Formula, Space group, System, Theory, Remark, Result, measured
La3Pt3Ni, "Imm2, No. 44", -, PET-OMat-S (machine-learned potential), -, Voigt–Reuss–Hill shear modulus 18.46 GPa; Hill-averaged Young's modulus 51.61 GPa; polycrystalline Poisson's ratio ν (Hill average) 0.398; isotropic aggregate VP 3.210 km/s; transverse acoustic velocity vT in polycrystalline form 1.322 km/s; θD^el 154.8 K, -
Ta2Pd4Au3, C2/m, "(001) surface, 16.3 Å film", r2SCAN meta-GGA, -, work function 4.85 eV, -
Mg13Mn(110) slab, "C2/m, No. 12", 14.2 Å thick layer, DFT (PBEsol), not the ground state; doubtful, spin polarisation near the Fermi level -17.01 %, -
Ti2Sn, "P63/mmc, No. 194", "Bi_Ti (11-fold site), site fraction 1/24", vdW-DF3-opt2, doubtful: it includes the strain energy of another functional's geometry, ΔE_sub 2.89 eV, -
SrLaAsS, "R3m, No. 160", -, HSE06 hybrid DFT, -, volume per atom 28.9 Å3/atom, -
YPt3As(100) slab, "I4mm, No. 107", 6.0 Å thick layer, HSE06 hybrid DFT, doubtful: it includes the strain energy of another functional's geometry, surface energy γ 1.48 J/m2, -
La5IrGa2, Pbam, "(100) surface, 11.9 Å film", HSE06 hybrid DFT, doubtful: it includes the strain energy of another functional's geometry, surface energy γ 0.71 J/m2, -
ordered Cd0.5Zn0.5S, "Pmm2, No. 25", "v_Zn⁰ (site 1 of 2), 24 atoms per supercell", TASK, "doubtful: the moment doesn't fit the electron count, so bands are partly filled on this k-mesh", calculated largest energy gap near the Fermi level 2.668 eV; calculated electronic gap between occupied and empty levels 0.000 eV, -
Ga2Se3, "C2/m, No. 12", "Ge_Ga (4-fold site), site fraction 1/12", HSE06+D3(BJ), "doubtful: a missing or small moment may come from starting with too little spin, or none", calculated largest energy gap near the Fermi level 1.079 eV; calculated electronic gap between occupied and empty levels 0.000 eV, undoped Ga2Se3 (phase not stated): band gap 2.0 eV
Zr3N4(11-20) slab, "R-3m, No. 166", 5.1 Å thick layer, HSE06 hybrid DFT, -, mean NN distance 2.072 Å; extent of the slab's atomic coordinates along the surface normal 3.866 Å; separation of the closest pair of atoms 1.985 Å, -
Ta6Nb5(100) slab, "C2/m, No. 12", 5.9 Å thick layer, HSE06 hybrid DFT, -, calculated energy band gap 0.00 eV, -
IrPd3Al4, "R3, No. 146", -, DFT (PBEsol), -, D(E) averaged from about 0.4 eV below to about 0.4 eV above EF 0.386 states/eV per atom, -
Ge3Si11C2, P1, -, BEEF-vdW, -, D(E) averaged from about 0.4 eV below to about 0.4 eV above EF 0.097 states/eV per atom, -
BaScAuS3, Cmcm, "neutral S interstitial, 36-atom cell", HSE06 hybrid DFT, -, calculated largest energy gap near the Fermi level 2.175 eV; calculated electronic gap between occupied and empty levels 2.175 eV, -
Ca5Ir3O12, "P-62m, No. 189", "C_O (4-fold site), site fraction 1/24", DFT (PBEsol), -, D(E) averaged from about 0.4 eV below to about 0.4 eV above EF 0.450 states/eV per atom, -
La2RhNiB2N2, "P-4m2, No. 115", "Al_B, doped with 25% aluminum", PBEsol+DMFT, -, maximum long-time d-shell magnetic moment in the paramagnetic phase 0.029 μB; max. d-shell μ_inst 1.199 μB, -
Nb2NiAl3, "P63/mmc, No. 194", "Al_Nb⁰, 36 atoms per supercell", r²SCAN+rVV10, -, D(E) averaged from about 0.4 eV below to about 0.4 eV above EF 0.481 states/eV per atom, -
Y2IrIn(110) slab, "P4/mmm, No. 123", 7.3 Å thick layer, HISS, -, work function 3.67 eV, -
Li2CaZrAs4, "P4mm, No. 99", -, DFT-LDA, -, D(E) averaged from about 0.4 eV below to about 0.4 eV above EF 0.265 states/eV per atom, -
Hf2ZrSiC4(11-20) slab, "P3m1, No. 156", 3.5 Å thick layer, r2SCAN meta-GGA, -, CBM depth below vacuum 2.51 eV, -
CrP2(100) slab, "C2/m, No. 12", 7.1 Å thick layer, DFT (PBEsol), -, D(E) averaged from about 0.2 eV below to about 0.2 eV above EF 0.566 states/eV per atom, -
NbW2S3Te3, "Cm, No. 8", "freestanding sheet, thickness 1 layer", rVV10, doubtful, work function 5.00 eV, -
Y3ScIn2N6, "Pmmm, No. 47", -, r2SCAN meta-GGA, -, electron band mass 0.21 m0, -
Mn2PtNi5, "Pbam, No. 55", "v_Pt⁰, 32 atoms per supercell", WC, -, D(E) averaged from about 0.4 eV below to about 0.4 eV above EF 1.188 states/eV per atom; spin polarisation near the Fermi level 8.94 %; net spin magnetization integrated over the cell 37.46 μB; largest on-site spin moment 3.265 μB, -
RuCu5(100) slab, "C2/m, No. 12", 15.4 Å thick layer, DFT (PBEsol), -, work function 4.85 eV, -
Y3Ni2Si2(100) slab, "Immm, No. 71", 4.0 Å thick layer, r²SCAN+rVV10, -, work function 3.57 eV, -
V4W3Cr(110) slab, "P4/mmm, No. 123", 4.3 Å thick layer, r2SCAN meta-GGA, -, surface energy γ 3.16 J/m2, -
ZrGe2, "P6222, No. 180", -, r2SCAN meta-GGA, -, volume per atom 18.1 Å3/atom, ZrGe2 (Cmcm): volume 17.78 Å³/atom (diffraction)
XA-type Mn2CoGa(110) slab, -, 4.0 Å thick layer, HISS, doubtful: it includes the strain energy of another functional's geometry, surface energy γ 0.47 J/m2, -
YScAs, "P4/nmm, No. 129", -, DFT (PBEsol), -, lowest zone-center optical phonon frequency (negative if imaginary) 108.4 cm-1, -
MgY2Ga2, "P4/mbm, No. 127", -, r²SCAN+rVV10, -, D(E) averaged from about 0.2 eV below to about 0.2 eV above EF 0.620 states/eV per atom, -
Zr2Zn3, P4/mbm, "(100) surface, 9.7 Å film", r²SCAN+D3(BJ)-ATM, -, surface energy γ 2.06 J/m2, -